When LaLuY₂O₆ (Pm) is calculated with WC, the calculated minimum direct band gap is 3.911 eV.

When SrCaHf₂O₆ (I-42m) is calculated with HSE06@PBE, the calculated minimum direct band gap is 6.033 eV.

We ran AM05 on NZP-type CaTi₄P₆O₂₄ and found that its calculated minimum direct band gap is 2.960 eV.

We ran GW (G0W0@PBE) on cubic diamond (C) and found that its calculated minimum direct band gap is 7.352 eV. As measured, it has a smallest direct gap of 7.3 eV (diamond).

When a sheet of Ti2N2FBr is calculated with PBEsol, the calculated minimum direct band gap is 0.534 eV.

When TiGeO₄ (P-4m2) is calculated with PBEsol, the calculated minimum direct band gap is 1.945 eV.

We ran PBE on H₄CoO₂BrCl (Cm) (↑↓↑↓ spin stacking of (010) planes) and found that its calculated minimum direct band gap is 0.751 eV.

When ScYAlN₃ (P3m1) (lattice parameters set to ScInAlN₃ values) is calculated with HSEsol, the calculated minimum direct band gap is 2.386 eV.

When ordered MgSe₀.₂₅Te₀.₇₅ (P3m1) (under biaxial strain of -1.5% in the (0001) plane) is calculated with PW91, the calculated minimum direct band gap is 1.974 eV.

When MgPbGe2N4 (Cm) (at 2 GPa) is calculated with rev-vdW-DF2, the calculated minimum direct band gap is 1.293 eV.

When SrTiO₃ (Pm) (lattice parameters set to BaTiO₃ values) is calculated with PBE+U, the calculated minimum direct band gap is 2.724 eV. When unstrained SrTiO3 (cubic perovskite, Pm-3m) is measured, the smallest direct gap is 3.75 eV.

We ran HSE06@PBE on Sb₂Se₂Te (R-3m) (under biaxial strain of +1% in the (0001) plane) and found that its calculated minimum direct band gap is 0.428 eV.

When ordered Ga₀.₅Al₀.₅As (Cm) is calculated with AM05, the calculated minimum direct band gap is 0.962 eV.

When rutile SnO₂ (P4₂/mnm) is calculated with SCAN, the calculated minimum direct band gap is 1.252 eV. When it is measured, the band gap is 3.5 eV (n-type electrode).

We ran HSE06 on Ba₂ZrTiO₆ (P4/mmm) (under biaxial strain of -1.2% in the (001) plane) and found that its calculated minimum direct band gap is 3.857 eV.

We ran r2SCAN+rVV10 on tetradymite-type Sb₂SeTe₂ and found that its calculated minimum direct band gap is 0.154 eV. In the lab, Sb2SeTe2 (R-3m) shows a band gap of 0.34 eV (296 K, optical transmission).